First-principles data

Crystal	Symmetry	Theory	Atomic volume at 300 K with phonon contributions (PBEsol) [Å3/atom]	observed
KTbO2	R-3m	PBEsol, at 300 K with vibrations	16.21	-
LiF	-	PBEsol, at 300 K with vibrations	8.42	volume 8.17 Å³/atom (diffraction)